DFT results

We ran r2SCAN+U on La2CuFeO6 (R-3, #148) and found that its volume is 11.8 Å³/atom. When B2 CuZn is calculated with r2SCAN, at 300 K with vibrations, the volume at 300 K with vibrations by r2SCAN is 12.66 Å³ per atom. As measured, it has a volume of 12.77 Å³/atom (diffraction). We ran r2SCAN on Zr2NbSe (P4/nmm, #129) and found that its formation energy is -0.71 eV/atom. When L10 FeNi (P4/mmm) is calculated with r2SCAN, the volume is 11.1 Å³/atom. When it is measured, the volume is 11.49 Å³/atom (diffraction). When Cd2HfO4 (Pnma, #62) is calculated with r2SCAN, the calculated band gap is 2.02 eV. We ran r2SCAN+U on WOF2 (I4/m, #87) and found that its largest atomic moment is 1.30 μB, its magnetisation is 0.00 T and its lead of parallel spins over the best other order is -12 meV per magnetic atom. We ran r2SCAN on rock-salt MgSe (Fm-3m, #225) and found that its calculated Kane energy of the transition across the least direct gap is 16.83 eV. We ran r2SCAN on ordered Hg0.25Cd0.5Zn0.25Sb (Pc, #7) (temperature: 300) and found that its lattice thermal conductivity along c at 300 K by the Boltzmann equation in r2SCAN is 0.58 W/(m K).